Computed values

We ran PBEsol+D3(BJ) on tetragonal Al2PAs in P-4m2, tetragonal and found that its average volume per atom is 21.2 Å^3/atom.

We ran r2SCAN on Ca2CuF8 in C2/m (+3% biaxial strain in the (010) plane) and found that its average volume per atom is 13.5 Å^3/atom.

We ran r2SCAN on tetragonal Ta2Ag9Ni in I4/mmm, tetragonal (I4/mmm ordering, 67% unlike pairs) and found that its average volume per atom is 17.1 Å^3/atom.

We ran r2SCAN on triclinic Cs4Tl4Te4SeS in P-1, triclinic and found that its average volume per atom is 43.3 Å^3/atom.

We ran SOGGA on rhombohedral Ca3Ni8Ga in R3m, rhombohedral (at 5 GPa) and found that its average volume per atom is 13.3 Å^3/atom.

We ran HISS on cubic vanadium in Im-3m, cubic ([111] axis strained uniaxially by +1.5%) and found that its average volume per atom is 12.8 Å^3/atom. In experiments on unstrained V (Im-3m), the volume is 13.88 Å³/atom (diffraction).

We ran PET-MAD-S 1.6 (machine-learned potential) on orthorhombic Lu2AuCu in Pmc21, orthorhombic and found that its average volume per atom is 20.9 Å^3/atom.

When monoclinic C8H18N2O4 in C2/m, monoclinic is calculated with rVV10, the average volume per atom is 8.1 Å^3/atom. When it is measured, the volume is 8.38 Å³/atom (298 K, diffraction).

We ran MACE-MPA-0 (machine-learned potential) on orthorhombic VW2Si6 in Immm, orthorhombic and found that its average volume per atom is 13.3 Å^3/atom.

When rhombohedral SbGaO3 in R3m, rhombohedral is calculated with PBEsol, the average volume per atom is 12.5 Å^3/atom.

When orthorhombic Zn4SSe3 in Pmm2, orthorhombic is calculated with r2SCAN, the average volume per atom is 21.9 Å^3/atom.

When tetragonal PdPtAgZn in I4/mmm, tetragonal is calculated with HSE06, the average volume per atom is 15.2 Å^3/atom.

We ran r2SCAN on monoclinic BiSbTe2O7 in C2, monoclinic and found that its average volume per atom is 16.5 Å^3/atom.

We ran PBEsol on tetragonal NbRu5Al4 in P4/mmm, tetragonal (at 1.5 GPa) and found that its average volume per atom is 13.6 Å^3/atom.

We ran r2SCAN on tetragonal Ti3In in I4/mmm, tetragonal and found that its average volume per atom is 18.0 Å^3/atom.

We ran LDA on rhombohedral CdInAsS in R3m, rhombohedral and found that its average volume per atom is 25.7 Å^3/atom.

We ran HSE06 on tetragonal TiTaNiSi5 in P4/mmm, tetragonal and found that its average volume per atom is 13.5 Å^3/atom.

We ran GFN1-xTB (tight binding) on Ag5FCl4 in I4/mmm (+2.4% biaxial strain in the (001) plane) and found that its average volume per atom is 22.6 Å^3/atom.

When TaCo2Al5 in I4/mmm is calculated with TM, the average volume per atom is 13.4 Å^3/atom.

We ran SevenNet-0 (machine-learned potential) on monoclinic BeCu2PbTe4 in C2, monoclinic and found that its average volume per atom is 28.9 Å^3/atom.

We ran BEEF-vdW on trigonal SrCoPdO6 in P-31c, trigonal and found that its average volume per atom is 13.7 Å^3/atom.

When orthorhombic Co2PtNi in Pmma, orthorhombic (at 4 GPa) is calculated with EAM (force field), the average volume per atom is 11.6 Å^3/atom.

We ran PBEsol on Zn2TlAlCl4 in Cm and found that its average volume per atom is 25.9 Å^3/atom.

We ran PBEsol on trigonal Ca2PdAu3In2 in P3m1, trigonal (biaxial ε_∥ = +2%, (0001) plane) and found that its average volume per atom is 21.7 Å^3/atom.